Calculated properties

We ran LDA on AgTlTe (space group No. 62) (remark: doubtful: it includes the strain energy of another functional's geometry) and found that its formation energy per atom is -0.09 eV atom⁻¹. Measurements on it find a formation enthalpy of -63.59 kJ/mol (298 K, EMF). When the (101) surface of RbFe2Bi2 (space group I4/mmm) (10.5 Å film) is calculated with PBE, the D(E) averaged from about 0.2 eV below to about 0.2 eV above E_F is 0.564 states/eV per atom, the spin polarisation in the vicinity of the Fermi level is -11.82 % and the maximum local spin moment is 2.655 μ_B.